Compound  Space group  System  experimental value  Method  Remark  Result
Hf2Ti2N3  I4/mmm, No. 139  -  -  HSE06  -  DOS near E_F (about ±0.2 eV) 0.429 states/eV per atom
PrCoSi  P4/nmm  -  -  PET-OMat-S (machine-learned potential)  doubtful: it relaxed to a cell whose proportions differ from the given one's by over 8%  average volume per atom 20 Å³/atom
Ca2MgSe3  Cc, No. 9  -  -  MACE-MPA-0 (machine-learned potential)  -  E_f -1.6 eV atom⁻¹
Nb5Mo  Cmmm  -3.6% uniaxial strain along [010], other dimensions held  -  r2SCAN  -  frequency of the lowest Γ-point optical mode (negative values denote imaginary frequencies) 128.3 cm⁻¹
1T-PtS2  P-3m1  -1.5% biaxial strain in the (10-10) plane  unstrained PtS2 (P-3m1): volume 18.26 Å³/atom (diffraction)  rVV10  -  average volume per atom 19 Å³/atom
La5Te  P4/mmm  -  -  LAK  doubtful: it includes the strain energy of another functional's geometry  E_f -0.4 eV atom⁻¹
BaSb2O6 (barium antimonate)  Pbam, No. 55  -  -  HISS  -  electron effective mass m* 0.32 m₀
Pt2Te  P63/mmc  +4.5% uniaxial strain along [1-100]  -  r2SCAN  -  DOS near E_F (about ±0.2 eV) 0.485 states/eV per atom; strain energy 12.01 meV atom⁻¹; tension-positive uniaxial stress 4.559 GPa
MoGa3  Pm-3m, No. 221  -  -  WC  -  net magnetic moment μ 0.3 μB/atom
RhPtNiAl3  P3m1, No. 156  -4.5% (0001) biaxial strain, out-of-plane dimension fixed  -  HISS  -  DOS near E_F (about ±0.2 eV) 0.352 states/eV per atom
Ba2AgCuBi2  P-6m2  -  -  PBEsol  -  bulk elastic modulus 42 GPa
RhCu2Ag2  C2/m, No. 12  -  -  r2SCAN  -  Cu–neighbour distance averaged over the 12 closest atoms 2.721 angstrom; Ag–neighbour distance averaged over the 12 closest atoms 2.739 angstrom
rock salt lead telluride  -  -  electronic permittivity 32.6 (rock-salt), refractive index 5.48 (at 18520 nm)  SG4  doubtful  one-third of the trace of the high-frequency dielectric tensor 30.62; long-wavelength refractive index n_∞ averaged over polarisation directions 5.534
KNa2TlBrCl3  Pm  -  -  HSE06  -  frequency of the lowest Γ-point optical mode (negative values denote imaginary frequencies) 45.88 cm⁻¹
RuB (ruthenium monoboride)  P-6m2, No. 187  under biaxial strain of +1.2% in the (11-20) plane  -  r2SCAN  without LO-TO splitting  maximum zone-center phonon frequency (no LO-TO splitting) 527 cm⁻¹
YGa  Cmcm, No. 63  -  -  PET-OMAD-S (machine-learned potential)  -  bulk elastic modulus 64 GPa